Calculated properties

GaIn2AsSb2 [Imm2], (010) plane strained biaxially by +2.4% by r2SCAN => volume per atom 31.8 Å3/atom
ordered Sn0.5Ge0.5Sb2Se4 [Cm], uniaxially strained by +1.5% along [100] by PBE => cell parameter a 13.21 Å, lattice constant b 5.780 Å, length of lattice vector c 11.80 Å, crystallographic density Dx 5.286 g/cm3, average nearest-neighbor distance ⟨dNN⟩ 2.670 Å, minimum first-shell coordination distance d_min of Sb 2.626 Å
ordered Ta0.25Nb0.75P [C2], uniaxially strained by -1% along [100] by PBEsol => cell parameter a 4.647 Å, lattice constant b 11.35 Å, length of lattice vector c 4.690 Å, crystallographic density Dx 7.836 g/cm3, average nearest-neighbor distance ⟨dNN⟩ 2.506 Å, minimum first-shell coordination distance d_min of Ta 2.505 Å
γ-gallium selenide [R3m], (0001) plane strained biaxially by +2.4% by LDA => volume per atom 24.1 Å3/atom [lab value: unstrained GaSe (P63/mmc): volume 24.13 Å³/atom (diffraction)]
Ni3Ti [Pm-3m], in the unit cell of FeNi3 by PBEsol (remark: doubtful) => electronic DOS in a window of about ±0.2 eV centered on the Fermi energy 0.226 states/eV per atom
ordered Ge1.5Sn1.5N4 [P-6] by LDA (remark: doubtful) => directionally averaged hole effective mass (harmonic mean) 2.291 m_0
SnTaSe4 [P-3m1] by PBE+D3(BJ) => bulk modulus 41 GPa
Mo [Im-3m], at 20 GPa by PBEsol => electronic DOS in a window of about ±0.2 eV centered on the Fermi energy 0.597 states/eV per atom, avg. Fermi velocity vF 8.541 10⁵ m/s, directionally averaged bare plasma frequency 9.553 eV, ρ × λ (directional average) 5.340 10⁻¹⁶ Ω m² [lab value: Mo (Im-3m): product of resistivity and mean free path 7.7 10⁻¹⁶ Ω m² (film, 295 K, by Fuchs' model, Fuchs-Sondheimer fit of resistivity against thickness); Mo (Im-3m) at ambient pressure: plasma energy 7.2 eV (295 K, Drude fit)]